Simulation summary

Zn₂MgTe₃ in P3m1, no. 156
functional: PBEsol on HSE06 bands with spin–orbit coupling
directionally averaged electron mobility at 300 K: 855.0 cm² V⁻¹ s⁻¹
300 K electron mobility parallel to the basal plane: 898.8 cm² V⁻¹ s⁻¹
c-axis electron mobility at 300 K: 767.4 cm² V⁻¹ s⁻¹
μ_h (300 K, directional average): 84.96 cm² V⁻¹ s⁻¹
hole mobility in the ab plane at 300 K: 100.2 cm² V⁻¹ s⁻¹
300 K hole mobility along the crystallographic c axis: 54.48 cm² V⁻¹ s⁻¹

zinc-blende aluminum nitride, biaxial ε_∥ = +1%, (001) plane
functional: PBEsol on HSE06 bands with spin–orbit coupling
directionally averaged electron mobility at 300 K: 760.9 cm² V⁻¹ s⁻¹
300 K electron mobility averaged within the strain plane: 846.8 cm² V⁻¹ s⁻¹
cross-plane electron mobility (normal to the strained plane, 300 K): 589.1 cm² V⁻¹ s⁻¹
μ_h (300 K, directional average): 35.06 cm² V⁻¹ s⁻¹
average hole mobility in the strained plane at 300 K: 32.45 cm² V⁻¹ s⁻¹
out-of-plane hole mobility at 300 K (normal to the strain plane): 40.27 cm² V⁻¹ s⁻¹
experiment: unstrained AlN (P63mc): electron mobility = 426 cm²/(V s); unstrained AlN (wurtzite, P63mc): hole mobility = 14 cm²/(V s) (300 K, intrinsic)

InB₃N₄ in P4̄3m, no. 215, biaxial ε_∥ = -1%, (111) plane
functional: PBEsol on HSE06 bands with spin–orbit coupling
directionally averaged electron mobility at 300 K: 88.12 cm² V⁻¹ s⁻¹
300 K electron mobility averaged within the strain plane: 94.60 cm² V⁻¹ s⁻¹
cross-plane electron mobility (normal to the strained plane, 300 K): 75.15 cm² V⁻¹ s⁻¹

1T-hafnium disulfide in P3̄m1, no. 164, under uniaxial strain of +1% in the [11̄00] direction
functional: PBEsol on HSE06 bands with spin–orbit coupling
directionally averaged electron mobility at 300 K: 27.16 cm² V⁻¹ s⁻¹
electron mobility along the stress direction at 300 K: 25.87 cm² V⁻¹ s⁻¹
electron mobility μ_e at 300 K averaged over directions normal to the stress axis: 27.81 cm² V⁻¹ s⁻¹
μ_h (300 K, directional average): 21.48 cm² V⁻¹ s⁻¹
longitudinal hole mobility μ_h (along the stress, T = 300 K): 8.959 cm² V⁻¹ s⁻¹
300 K mobility of holes averaged over directions perpendicular to the stress: 27.74 cm² V⁻¹ s⁻¹

YScIn2N4 in Pmm2, -3% uniaxial strain along [001]
functional: PBEsol on HSE06 bands with spin–orbit coupling
directionally averaged electron mobility at 300 K: 453.5 cm² V⁻¹ s⁻¹
electron mobility along the stress direction at 300 K: 588.3 cm² V⁻¹ s⁻¹
electron mobility μ_e at 300 K averaged over directions normal to the stress axis: 386.1 cm² V⁻¹ s⁻¹
μ_h (300 K, directional average): 79.91 cm² V⁻¹ s⁻¹
longitudinal hole mobility μ_h (along the stress, T = 300 K): 130.0 cm² V⁻¹ s⁻¹
300 K mobility of holes averaged over directions perpendicular to the stress: 54.87 cm² V⁻¹ s⁻¹

GaInScN₃ in P3m1, no. 156
functional: PBEsol on HSE06 bands with spin–orbit coupling
directionally averaged electron mobility at 300 K: 292.4 cm² V⁻¹ s⁻¹
300 K electron mobility parallel to the basal plane: 280.4 cm² V⁻¹ s⁻¹
c-axis electron mobility at 300 K: 316.2 cm² V⁻¹ s⁻¹
electron mobility along the stress direction at 300 K: 316.2 cm² V⁻¹ s⁻¹
electron mobility μ_e at 300 K averaged over directions normal to the stress axis: 280.4 cm² V⁻¹ s⁻¹
μ_h (300 K, directional average): 74.06 cm² V⁻¹ s⁻¹

AlGa₂N₃ in P3m1, no. 156, under uniaxial strain of +1% in the [0001] direction
functional: PBEsol on HSE06 bands with spin–orbit coupling
directionally averaged electron mobility at 300 K: 1492 cm² V⁻¹ s⁻¹
electron mobility along the stress direction at 300 K: 1550 cm² V⁻¹ s⁻¹
electron mobility μ_e at 300 K averaged over directions normal to the stress axis: 1463 cm² V⁻¹ s⁻¹
μ_h (300 K, directional average): 64.97 cm² V⁻¹ s⁻¹
longitudinal hole mobility μ_h (along the stress, T = 300 K): 14.80 cm² V⁻¹ s⁻¹
300 K mobility of holes averaged over directions perpendicular to the stress: 90.06 cm² V⁻¹ s⁻¹

ZnMgO₂ in P4/mmm, no. 123, 5 GPa
functional: PBEsol on HSE06 bands with spin–orbit coupling
directionally averaged electron mobility at 300 K: 339.8 cm² V⁻¹ s⁻¹
300 K electron mobility parallel to the basal plane: 341.3 cm² V⁻¹ s⁻¹
c-axis electron mobility at 300 K: 336.9 cm² V⁻¹ s⁻¹

B₄P₂AsSb in P4̄m2, no. 115
functional: PBEsol on HSE06 bands with spin–orbit coupling
remark: doubtful
directionally averaged electron mobility at 300 K: 1319 cm² V⁻¹ s⁻¹
300 K electron mobility parallel to the basal plane: 1852 cm² V⁻¹ s⁻¹
c-axis electron mobility at 300 K: 253.4 cm² V⁻¹ s⁻¹
electron mobility along the stress direction at 300 K: 253.4 cm² V⁻¹ s⁻¹
electron mobility μ_e at 300 K averaged over directions normal to the stress axis: 1852 cm² V⁻¹ s⁻¹
μ_h (300 K, directional average): 4335 cm² V⁻¹ s⁻¹

GeSi₂ in P3̄m1, no. 164, 1 GPa
functional: PBEsol on HSE06 bands with spin–orbit coupling
remark: doubtful
directionally averaged electron mobility at 300 K: 1336 cm² V⁻¹ s⁻¹
300 K electron mobility parallel to the basal plane: 1358 cm² V⁻¹ s⁻¹
c-axis electron mobility at 300 K: 1293 cm² V⁻¹ s⁻¹
μ_h (300 K, directional average): 1301 cm² V⁻¹ s⁻¹
hole mobility in the ab plane at 300 K: 1448 cm² V⁻¹ s⁻¹
300 K hole mobility along the crystallographic c axis: 1007 cm² V⁻¹ s⁻¹

Al₂GaN₃ in P3̄m1, no. 164, 2 GPa
functional: PBEsol on HSE06 bands with spin–orbit coupling
directionally averaged electron mobility at 300 K: 537.0 cm² V⁻¹ s⁻¹
300 K electron mobility parallel to the basal plane: 522.1 cm² V⁻¹ s⁻¹
c-axis electron mobility at 300 K: 566.9 cm² V⁻¹ s⁻¹
μ_h (300 K, directional average): 33.24 cm² V⁻¹ s⁻¹
hole mobility in the ab plane at 300 K: 34.14 cm² V⁻¹ s⁻¹
300 K hole mobility along the crystallographic c axis: 31.44 cm² V⁻¹ s⁻¹

LiNa₃Se₂ in P4̄m2, no. 115
functional: PBEsol on HSE06 bands with spin–orbit coupling
directionally averaged electron mobility at 300 K: 80.84 cm² V⁻¹ s⁻¹
300 K electron mobility parallel to the basal plane: 78.87 cm² V⁻¹ s⁻¹
c-axis electron mobility at 300 K: 84.80 cm² V⁻¹ s⁻¹

ZrAuIn in F-43m
functional: PBEsol on HSE06 bands with spin–orbit coupling
directionally averaged electron mobility at 300 K: 494.2 cm² V⁻¹ s⁻¹

zinc silicon nitride in R3m, no. 160, +6.75% [11̄00]/[0001] shear strain
functional: PBEsol on HSE06 bands with spin–orbit coupling
directionally averaged electron mobility at 300 K: 721.5 cm² V⁻¹ s⁻¹
μ_h (300 K, directional average): 46.81 cm² V⁻¹ s⁻¹

AlGaBP₃ in P3m1, no. 156, biaxial ε_∥ = +1.5%, (0001) plane
functional: PBEsol on HSE06 bands with spin–orbit coupling
remark: doubtful
directionally averaged electron mobility at 300 K: 265.4 cm² V⁻¹ s⁻¹
300 K electron mobility averaged within the strain plane: 374.5 cm² V⁻¹ s⁻¹

RhKSe₂ in R3̄m, no. 166
functional: PBEsol on HSE06 bands with spin–orbit coupling
directionally averaged electron mobility at 300 K: 225.4 cm² V⁻¹ s⁻¹
300 K electron mobility parallel to the basal plane: 281.8 cm² V⁻¹ s⁻¹
c-axis electron mobility at 300 K: 112.5 cm² V⁻¹ s⁻¹

AuScO₂ in R3̄m, no. 166
functional: PBEsol on HSE06 bands with spin–orbit coupling
directionally averaged electron mobility at 300 K: 116.6 cm² V⁻¹ s⁻¹
300 K electron mobility parallel to the basal plane: 143.9 cm² V⁻¹ s⁻¹
c-axis electron mobility at 300 K: 61.82 cm² V⁻¹ s⁻¹
300 K electron mobility averaged within the strain plane: 143.9 cm² V⁻¹ s⁻¹
cross-plane electron mobility (normal to the strained plane, 300 K): 61.82 cm² V⁻¹ s⁻¹
μ_h (300 K, directional average): 91.07 cm² V⁻¹ s⁻¹

InYN₂ in I4̄2d, no. 122
functional: PBEsol on HSE06 bands with spin–orbit coupling
directionally averaged electron mobility at 300 K: 405.4 cm² V⁻¹ s⁻¹
300 K electron mobility parallel to the basal plane: 396.9 cm² V⁻¹ s⁻¹
c-axis electron mobility at 300 K: 422.6 cm² V⁻¹ s⁻¹

AlB₂N₃ in Imm2, no. 44, biaxial ε_∥ = +2%, (010) plane
functional: PBEsol on HSE06 bands with spin–orbit coupling
directionally averaged electron mobility at 300 K: 596.8 cm² V⁻¹ s⁻¹
300 K electron mobility averaged within the strain plane: 602.8 cm² V⁻¹ s⁻¹
cross-plane electron mobility (normal to the strained plane, 300 K): 584.7 cm² V⁻¹ s⁻¹
μ_h (300 K, directional average): 149.2 cm² V⁻¹ s⁻¹
average hole mobility in the strained plane at 300 K: 213.2 cm² V⁻¹ s⁻¹
out-of-plane hole mobility at 300 K (normal to the strain plane): 21.26 cm² V⁻¹ s⁻¹

AgCaSb in F4̄3m, no. 216
functional: PBEsol on HSE06 bands with spin–orbit coupling
directionally averaged electron mobility at 300 K: 126.8 cm² V⁻¹ s⁻¹
μ_h (300 K, directional average): 1012 cm² V⁻¹ s⁻¹
experiment: AgCaSb (Pnma): hole mobility = 173 cm²/(V s) (polycrystal, 6e+19 carriers per cm³, 322 K, Hall mobility, van der Pauw Hall effect)

zinc oxide, biaxial ε_∥ = -0.8%, (101̄0) plane
functional: PBEsol on HSE06 bands with spin–orbit coupling
directionally averaged electron mobility at 300 K: 338.9 cm² V⁻¹ s⁻¹
300 K electron mobility averaged within the strain plane: 322.5 cm² V⁻¹ s⁻¹
cross-plane electron mobility (normal to the strained plane, 300 K): 371.8 cm² V⁻¹ s⁻¹
experiment: unstrained ZnO (wurtzite, P63mc): electron mobility = 200 cm²/(V s) (bulk)

Li3P in Pm-3n
functional: PBEsol on HSE06 bands with spin–orbit coupling
directionally averaged electron mobility at 300 K: 140.2 cm² V⁻¹ s⁻¹
μ_h (300 K, directional average): 80.43 cm² V⁻¹ s⁻¹

Al₃GaN₄ in P3m1, no. 156
functional: PBEsol on HSE06 bands with spin–orbit coupling
directionally averaged electron mobility at 300 K: 903.1 cm² V⁻¹ s⁻¹
300 K electron mobility parallel to the basal plane: 1014 cm² V⁻¹ s⁻¹
c-axis electron mobility at 300 K: 681.8 cm² V⁻¹ s⁻¹
μ_h (300 K, directional average): 25.07 cm² V⁻¹ s⁻¹
hole mobility in the ab plane at 300 K: 37.43 cm² V⁻¹ s⁻¹
300 K hole mobility along the crystallographic c axis: 0.365 cm² V⁻¹ s⁻¹
experiment: Al0.75Ga0.25N (alloy, P63mc): electron mobility = 21.1 cm²/(V s) (film, 9.5e+18 carriers per cm³, n-type, Si-doped)

zinc telluride, under uniaxial strain of +1.2% in the [001] direction
functional: PBEsol on HSE06 bands with spin–orbit coupling
directionally averaged electron mobility at 300 K: 1229 cm² V⁻¹ s⁻¹
electron mobility along the stress direction at 300 K: 1225 cm² V⁻¹ s⁻¹
electron mobility μ_e at 300 K averaged over directions normal to the stress axis: 1231 cm² V⁻¹ s⁻¹
μ_h (300 K, directional average): 151.0 cm² V⁻¹ s⁻¹
longitudinal hole mobility μ_h (along the stress, T = 300 K): 134.6 cm² V⁻¹ s⁻¹
300 K mobility of holes averaged over directions perpendicular to the stress: 159.2 cm² V⁻¹ s⁻¹
experiment: ZnTe (F-43m): hole mobility = 0.01 m²/(V s) (300 K, p-type); unstrained ZnTe (F-43m): electron mobility = 340 cm²/(V s) (298 K)

WSSe in P-3m1, -0.8% biaxial strain in the (0001) plane
functional: PBEsol on HSE06 bands with spin–orbit coupling
directionally averaged electron mobility at 300 K: 230.3 cm² V⁻¹ s⁻¹
300 K electron mobility averaged within the strain plane: 226.5 cm² V⁻¹ s⁻¹
cross-plane electron mobility (normal to the strained plane, 300 K): 238.0 cm² V⁻¹ s⁻¹
μ_h (300 K, directional average): 279.6 cm² V⁻¹ s⁻¹
average hole mobility in the strained plane at 300 K: 337.3 cm² V⁻¹ s⁻¹

BaCa2PAs in P4mm
functional: PBEsol on HSE06 bands with spin–orbit coupling
directionally averaged electron mobility at 300 K: 68.84 cm² V⁻¹ s⁻¹
300 K electron mobility parallel to the basal plane: 69.56 cm² V⁻¹ s⁻¹
c-axis electron mobility at 300 K: 67.40 cm² V⁻¹ s⁻¹

ordered chalcopyrite zinc tin phosphide, 1 GPa
functional: PBEsol on HSE06 bands with spin–orbit coupling
directionally averaged electron mobility at 300 K: 3719 cm² V⁻¹ s⁻¹
300 K electron mobility parallel to the basal plane: 3850 cm² V⁻¹ s⁻¹
c-axis electron mobility at 300 K: 3458 cm² V⁻¹ s⁻¹
μ_h (300 K, directional average): 263.6 cm² V⁻¹ s⁻¹
hole mobility in the ab plane at 300 K: 269.2 cm² V⁻¹ s⁻¹
300 K hole mobility along the crystallographic c axis: 252.5 cm² V⁻¹ s⁻¹
experiment: ZnSnP2 (I-42d) at ambient pressure: hole mobility = 55 cm²/(V s) (295 K); ZnSnP2 (chalcopyrite, I-42d) at ambient pressure: hole mobility = 55 cm²/(V s)

Zn₂OS in I4̄2d, no. 122, biaxial ε_∥ = -1.2%, (100) plane
functional: PBEsol on HSE06 bands with spin–orbit coupling
directionally averaged electron mobility at 300 K: 402.4 cm² V⁻¹ s⁻¹
300 K electron mobility averaged within the strain plane: 404.0 cm² V⁻¹ s⁻¹
cross-plane electron mobility (normal to the strained plane, 300 K): 399.4 cm² V⁻¹ s⁻¹
μ_h (300 K, directional average): 19.66 cm² V⁻¹ s⁻¹
average hole mobility in the strained plane at 300 K: 24.59 cm² V⁻¹ s⁻¹
out-of-plane hole mobility at 300 K (normal to the strain plane): 9.796 cm² V⁻¹ s⁻¹

MgSrSe₂ in R3̄m, no. 166, biaxial ε_∥ = +0.5%, (0001) plane
functional: PBEsol on HSE06 bands with spin–orbit coupling
directionally averaged electron mobility at 300 K: 153.2 cm² V⁻¹ s⁻¹
300 K electron mobility averaged within the strain plane: 152.9 cm² V⁻¹ s⁻¹
cross-plane electron mobility (normal to the strained plane, 300 K): 153.8 cm² V⁻¹ s⁻¹
μ_h (300 K, directional average): 41.73 cm² V⁻¹ s⁻¹
average hole mobility in the strained plane at 300 K: 28.37 cm² V⁻¹ s⁻¹
out-of-plane hole mobility at 300 K (normal to the strain plane): 68.46 cm² V⁻¹ s⁻¹

Be₂LiNaP₂ in P3̄m1, no. 164
functional: PBEsol on HSE06 bands with spin–orbit coupling
directionally averaged electron mobility at 300 K: 68.10 cm² V⁻¹ s⁻¹
300 K electron mobility parallel to the basal plane: 58.30 cm² V⁻¹ s⁻¹
c-axis electron mobility at 300 K: 87.71 cm² V⁻¹ s⁻¹
μ_h (300 K, directional average): 56.77 cm² V⁻¹ s⁻¹
hole mobility in the ab plane at 300 K: 82.35 cm² V⁻¹ s⁻¹
300 K hole mobility along the crystallographic c axis: 5.625 cm² V⁻¹ s⁻¹

magnesium oxide in F4̄3m, no. 216
functional: PBEsol on HSE06 bands with spin–orbit coupling
directionally averaged electron mobility at 300 K: 186.3 cm² V⁻¹ s⁻¹
experiment: MgO (rocksalt, Fm-3m): electron mobility = 10 cm²/(V s) (300 K, Hall mobility)

ZnAlPS in R3m
functional: PBEsol on HSE06 bands with spin–orbit coupling
remark: doubtful
directionally averaged electron mobility at 300 K: 200.2 cm² V⁻¹ s⁻¹
300 K electron mobility parallel to the basal plane: 203.4 cm² V⁻¹ s⁻¹
c-axis electron mobility at 300 K: 193.6 cm² V⁻¹ s⁻¹
μ_h (300 K, directional average): 67.38 cm² V⁻¹ s⁻¹
hole mobility in the ab plane at 300 K: 88.30 cm² V⁻¹ s⁻¹
300 K hole mobility along the crystallographic c axis: 25.54 cm² V⁻¹ s⁻¹